| Formula | Space group | Case | Theory | Remark | Electron affinity [eV] | experiment |
|---|---|---|---|---|---|---|
| BAs | P63/mmc | sheet, 2 layers | rev-vdW-DF2 | - | 4.82 | - |
| GeO4Si | #65 | (100) surface plane, 6.1 Å thick film | DFT (LDA) | - | 5.45 | - |
| Cl5K4Na | #87 | (001) surface plane, 9.2 Å thick film | DFT-PBEsol | - | 1.28 | - |
| HfO4Zr | #88 | (110) surface plane, 5.4 Å thick film | DFT-PBEsol | - | 2.39 | - |
| S3Sb2 | #166 | freestanding sheet, 3 layers thick | DFT (LDA) | - | 5.48 | - |
| wurtzite AlN | P63mc | (11-20) surface, 4.7 Å film | DFT-PBEsol | - | 3.39 | AlN (wurtzite, P63mc): electron affinity = 1.9 eV (298 K) |
| rutile O2Ti | - | (100) surface plane, 9.2 Å thick film | DFT-PBE | - | 5.25 | O2Ti (rutile, P42/mnm): electron affinity = 3.9 eV (approximate) |
| BiSbSeTe2 | #160 | freestanding sheet, 3 layers thick | HSE06@PBE | doubtful | 4.54 | - |
| Ga5PAs2Sb2 | R3m | (11-20) surface, 6.2 Å film | DFT-r2SCAN | - | 4.69 | - |
| Hf2S5Se3Zr2 | #8 | freestanding sheet, 2 layers thick | PBE+D3(BJ) | - | 5.27 | - |
| α-cristobalite SiO2 | P41212 | (001) surface, 6.9 Å film | HSEsol | - | 3.78 | SiO2 (amorphous): electron affinity = 0.9 eV (300 K, approximate) |
| Al5PAs4 | R3m | (11-20) surface, 8.0 Å film | DFT-PBEsol | - | 4.18 | - |
| rhombohedral AlBiO3 | #161 | (11-20) surface plane, 8.1 Å thick film | HSE06@PBE | - | 2.21 | - |
| AgF2Li | #31 | (100) surface plane, 9.4 Å thick film | SCAN | - | 4.77 | - |
| MgO6V2 | #12 | (010) surface plane, 5.2 Å thick film | DFT-PBEsol | - | 5.05 | - |
| alpha-PbO2-type SnO2 | Pbcn | (100) surface, 9.5 Å film | LAK | - | 6.57 | SnO2 (P42/mnm): electron affinity = 4.8 eV |
| CoAlO3 | R-3 | (0001) surface, 12.9 Å film | TPSS | - | 5.03 | - |
| AgInTe2 | #160 | (11-20) surface plane, 7.0 Å thick film | DFT-PBEsol | - | 4.51 | - |
| Ga8Se5TeS2 | - | sheet | PBEsol+D3(BJ) | doubtful | 3.83 | - |
| ZrGeO4 | - | (001) film, about 10 Å thick, with S for the outermost O | DFT-r2SCAN | - | 4.78 | - |
| GaN | - | (110)-oriented slab, approximately 8 Å thick | HSE06@PBE | - | 4.05 | - |
| AlInO3 | #161 | (11-20) surface plane, 7.7 Å thick film | HSE06@PBE | - | 4.51 | - |
| β-Ga2O3 | - | (100) surface plane, 17.9 Å thick film | DFT (LDA) | - | 5.22 | electron affinity = 4 eV (single crystal, (100) face, photoemission spectroscopy) |
| HgTe | #216 | (110) surface plane, 13.8 Å thick film | MS2 | - | 4.54 | HgTe (F-43m): electron affinity = 5.5 eV |
| rock-salt BaS | Fm-3m | (110) surface, 13.3 Å film | PBE0@PBE | - | 1.37 | BaS (cubic, Fm-3m): electron affinity = 0.84 eV (800 K) |
| M'-type O4TaY | - | (010) surface plane, 5.4 Å thick film | HSE06@PBE | - | 2.26 | - |
| BN | #187 | freestanding sheet, 4 layers thick | HSE06@PBE | doubtful | 1.04 | BN (cubic, F-43m): electron affinity = -0.3 eV |
| Al2GaInN4 | #156 | (11-20) surface plane, 4.9 Å thick film | AM05 | - | 4.11 | - |
| GeSb2Te4 | R3m | sheet, 1 layer | r2SCAN+rVV10 | doubtful | 4.72 | - |
| WS2 | - | sheet | DFT-r2SCAN | - | 4.03 | - |
| RbYCdAs2 | Cmc21 | (010) surface, 7.5 Å film | PBE+rVV10L | - | 3.08 | - |
| Pb4SSe2Te | #12 | (100) surface plane, 7.1 Å thick film | PBE0@PBE | - | 4.43 | - |